| formula | symmetry | case | method | remark | result | lab value |
|---|---|---|---|---|---|---|
| HfOS | P2₁3, cubic | - | PBEsol | doubtful | mean distance to the nearest neighbour 2.224 Å | - |
| wurtzite InN | P63mc | -1% uniaxial strain along [0001] | PBE | doubtful: the gap is so narrow that the bands may be crossed or inverted | computed band gap 0.02 eV | unstrained InN (P63mc): band gap 0.7 eV (approximate) |
| TiN | Fm3̄m, cubic | constrained to the TiC lattice | LDA | - | density of states within about 0.2 eV of the Fermi level 0.434 states/eV per atom; mean Fermi velocity 6.881 10⁵ m/s; Drude plasma energy (mean over directions) 7.580 eV; resistivity times mean free path, ρλ (mean over directions) 6.106 10⁻¹⁶ Ω m² | unstrained TiN (Fm-3m): plasma energy 7 eV |
| LaOF | R3̄m, rhombohedral | constrained to the YOF lattice | PBEsol | - | computed band gap 4.35 eV | - |
| B1 ZnSe | - | - | LDA | - | computed band gap 0.00 eV | ZnSe (F-43m): band gap 2.58 eV (298 K, direct) |
| CsAu | Pm3̄m, cubic | -2.4% (110) biaxial strain | RPBE+D3 | doubtful | electron effective mass 0.30 electron masses | - |
| face-centered cubic Ag | - | at 3 GPa | PET-OMAD-S (machine-learned potential) | - | shear modulus (Hill average) 45.19 GPa; Young's modulus (Hill average) 121.8 GPa; elastic constant C11 170.6 GPa; elastic constant C12 115.5 GPa; elastic constant C44 62.95 GPa; Poisson's ratio (Hill average) 0.348 | Ag (A1, Fm-3m) at ambient pressure: C44 46.1 GPa (single crystal, 298 K, adiabatic); Ag (Fm-3m) at ambient pressure: shear modulus 30 GPa (polycrystal, annealed, commercial purity), C12 93.67 GPa (single crystal, 293 K, adiabatic), Poisson's ratio 0.37 (polycrystal, 295 K); Ag (fcc, Fm-3m) at ambient pressure: Young's modulus 76 GPa (293 K), C11 120 GPa (single crystal, 298 K) |
| Ta₂VTiC₂ | P3m1, trigonal | - | MACE-MPA-0 (machine-learned potential) | - | bulk modulus 213 GPa | - |
| K4ZnAsP | R3m | - | r2SCAN | doubtful: it includes the strain energy of another functional's geometry | formation energy -0.56 eV per atom | - |
| TiCu2Al | Fm-3m | at 4 GPa | PBEsol | - | lattice constant a 5.910 Å; density 6.499 g/cm³; mean distance to the nearest neighbour 2.559 Å; shortest distance from Cu to its first shell of neighbours 2.559 Å; longest distance from Cu to its first shell of neighbours 2.559 Å; change in volume -2.515 % | TiCu2Al (Fm-3m) at ambient pressure: a = 6.024 Å (diffraction) |
| NbIr | Pmma, orthorhombic | constrained to the WIr lattice | PBEsol | doubtful | mean Fermi velocity 4.485 10⁵ m/s | - |
| LiBeAs | P4/nmm | - | GW (G0W0 from PBE) | - | computed smallest direct gap 2.106 eV | - |